BaSrAl2Ga2O8 (space group P-3) (+1% biaxial strain in the (0001) plane) was studied in HSE, where its calculated E_g^dir equals 5.309 eV. Within HSE, tetragonal Ag1 Pd2 V1 (space group P4/mmm) is found to have a calculated energy band gap of 0.00 eV. Within LDA, NbCoPb (space group F-43m) is found to have an atomic volume of 17.5 Å³/atom. trigonal Cr1 F6 In1 Sn1 (space group P3) was studied in DD-r²SCANH, where its calculated energy band gap equals 4.39 eV. orthorhombic barium disilicide ((010) in-plane biaxial strain of +0.8%) was studied in evGW@r²SCAN, where its calculated E_g^dir equals 1.692 eV. In experiments on BaSi2 (Pnma), the smallest direct gap is 1.39 eV (film, 500 nm, 295 K, direct absorption edge from photocurrent spectrum). Within HSE, tetragonal Na1 Rb1 Se1 (space group P4/nmm) is found to have a formation energy from the elements of -1.20 eV atom⁻¹. Within PBEsol+D3, trigonal Mg1 N2 Zn2 (space group P3̄m1) ((0001) in-plane biaxial strain of +2%) is found to have a strain energy per atom of 8.109 meV atom⁻¹ and an average in-plane normal stress (+ tensile, − compressive) of 5.853 GPa. Within LDA, tetragonal Ba2 S2 Te2 Ti1 (space group I4/mmm) is found to have a formation energy from the elements of -1.86 eV atom⁻¹. Within r²SCAN+D3(BJ)-ATM, orthorhombic Ge2 La2 Sc1 Zr1 (space group Immm) (pressurized to 4 GPa) is found to have an electronic DOS in a window of about ±0.2 eV centered on the Fermi energy of 1.147 states/eV per atom. Within GGA-PBEsol, tetragonal Al1 Pd1 Rh1 Zr1 (space group I4̄m2) is found to have an orientationally averaged ρλ figure of merit of 42.40 10⁻¹⁶ Ω m², a ρλ figure of merit for basal-plane transport of 53.92 10⁻¹⁶ Ω m², a c-axis resistivity–mean free path product of 29.71 10⁻¹⁶ Ω m² and a Voigt-Reuss-Hill Poisson ratio ν_VRH of 0.385. CdZnTe2 (space group R3m) was studied in HSE, where its atomic volume equals 32.1 Å³/atom. Within r²SCAN+SOC, orthorhombic Al1 As1 Ga6 Sb6 (space group Imm2) (-1% axial strain in the [100] direction) is found to have a calculated energy band gap of 0.39 eV. Within r²SCAN+D3(BJ), tetragonal Bi2 Cu2 O2 S1 Se1 (space group P4mm) (+1.2% axial strain in the [001] direction) is found to have a mean transverse normal strain of -0.332 %. cubic Ga1 Rh1 Ru1 Zr1 (space group F4̄3m) was studied in HISS (remark: without LO-TO splitting), where its ω_max(Γ) equals 237 cm^-1. Within GGA-PBEsol, Al2In2NAsSb2 (space group Fmm2) is found to have a formation energy from the elements of -0.13 eV atom⁻¹. Within MACE-MPA-0 (machine-learned potential), rhombohedral Al6 Si5 (space group R3̄c) ((0001) in-plane biaxial strain of -2.4%) is found to have an atomic volume of 18.9 Å³/atom. BaSrTa4O12 (space group P2/m) was studied in optB88-vdW (remark: doubtful: it includes the strain energy of another functional's geometry), where its formation energy from the elements equals -3.32 eV atom⁻¹. Within LDA, SnPbSi4C2Ge4 (space group Cm) is found to have a formation energy from the elements of 0.35 eV atom⁻¹. Li3IrO4 (space group Cmmm) was studied in GGA-PBEsol (remark: not the ground state; without LO-TO splitting), where its ω_max(Γ) equals 690 cm^-1. rhombohedral Ca2 Ru1 Zn3 (space group R3̄m) was studied in vdW-DF-C09, where its formation energy from the elements equals -0.26 eV atom⁻¹. monoclinic titanium monosilicide (space group P2₁/m) was studied in LDA, where its atomic volume equals 14.1 Å³/atom. Within r²SCAN, monoclinic Cl1 Cs5 F4 (space group C2/m) is found to have an atomic volume of 30.0 Å³/atom. Within PET-OMat-S (machine-learned potential), Mn3FeAu2C2 (space group Pm) is found to have a K_0 of 164 GPa. Within HSE, monoclinic Al1 Cu2 S3 (space group Cm) is found to have a calculated energy band gap of 0.00 eV.